Simulation summary

* Ba4Zr3O8Se2 in I4/mmm: r²SCAN cell volume per atom 18.0 A^3/atom
* orthorhombic YNi4Ru in Cmmm, #65, (100) surface plane: r²SCAN specific surface energy 2.15 J m-2
* monoclinic Y2Zr4C3N3 in P21/m, #11, (001) surface plane, slab: large: r²SCAN ΔE_H* (r2SCAN) 0.10 eV
* Nb15MnC16 in Im-3m: GGA-PBEsol magnetic moment per atom 0.00 μB per atom
* Na2Ti3O7 in P21/m: r²SCAN cell volume per atom 12.1 A^3/atom; vs experiment: volume 12.16 Å³/atom (diffraction)
* CsNb16Si4Te16 in I4/m: r²SCAN+rVV10 enthalpy of formation -0.75 eV/atom
* monoclinic KScSnS3 in P21/m, #11: r²SCAN+rVV10 calculated density 3.41 g cm⁻³, cohesive energy 4.51 eV/atom
* rhombohedral Zr2Fe3Co in R-3m, #166: r²SCAN mean energy for a set of vacant lattice sites 2.40 eV
* tetragonal Cs2CuAl4Si2 in I4/mmm, #139: r²SCAN+rVV10 magnetic moment per atom 0.00 μB per atom
* tetragonal BaSrCuScO3Te in P4/nmm, #129, (001) surface plane: HSE06, as a correction to r²SCAN+rVV10 ionisation energy calculated with HSE06 2.18 eV, HSE06 electron affinity of the most stable surface -0.19 eV
* NbSi2 in Ccce: GGA-PBEsol bulk modulus B0 187 GPa; vs experiment: NbSi2 (P6222): bulk modulus 191.5 GPa (single crystal, resonant ultrasound spectroscopy)
* monoclinic Ga3AsSe3 in Cm, #8: r²SCAN+rVV10 hydrogenic donor ionization energy ED 14.8 meV, effective Bohr radius of a hydrogenic donor 43.7 Å, effective static dielectric constant seen by a point charge 11.1
* hexagonal Ra3GaN3 in P63/m, #176: r²SCAN enthalpy of formation -0.52 eV/atom
* K12Hg2BiTe5 in R3m: r²SCAN+rVV10 cell volume per atom 41.6 A^3/atom
* B3 beryllium telluride, interstitial hydrogen (H_i): r²SCAN, against HSE06's band edges donor transition level below the conduction band minimum 1.81 eV, depth of the defect's deepest level from the nearer band edge 0.88 eV, acceptor CTL w.r.t. VBM 0.88 eV, H⁺ interstitial formation energy at the valence band edge 1.53 eV
* orthorhombic Sc3CoC4 in Immm, #71: r²SCAN calculated bandgap energy 0.00 eV; vs experiment: band gap 0 eV (a metal, no gap)
* triclinic In7GeCAs7S32 in P1, #1: r²SCAN+rVV10 magnetic moment per atom 0.00 μB per atom
* monoclinic CsCuSc2S4 in P2/m, #10: r²SCAN+rVV10 calculated density 3.99 g cm⁻³, energy relative to the most stable decomposition products 32 meV per atom, cohesive energy 4.96 eV/atom
* cubic ZnIr2S4 in Fd-3m, #227: r²SCAN calculated density 7.69 g cm⁻³, energy relative to the most stable decomposition products 3 meV per atom, cohesive energy 4.57 eV/atom
* orthorhombic LuY3Cu4Mg12S20 in Pmm2, #25, ion: Mn2+: r²SCAN+U, scaled to measurement Mn²⁺ emission energy (r2SCAN+U) 1.72 eV
* tetragonal ThOs2P2 in P4/nmm, #129, elements: metals: r²SCAN+rVV10 formation energy of the most stable exchange antisite pair 6.12 eV
* GaAl3Sb2As2 in P-4m2: HSE06 with spin-orbit coupling HSE06 direct–fundamental gap difference including SOC 0.02 eV, HSE06 band gap reduction due to spin-orbit coupling 0.21 eV
* tetragonal NaLiGa2Te4 in I-4, #82: r²SCAN+rVV10 magnetic moment per atom 0.00 μB per atom
* cubic Li3IrPd4Cd4In4 in P-43m, #215, (100) surface plane: r²SCAN+rVV10 specific surface energy 1.33 J m-2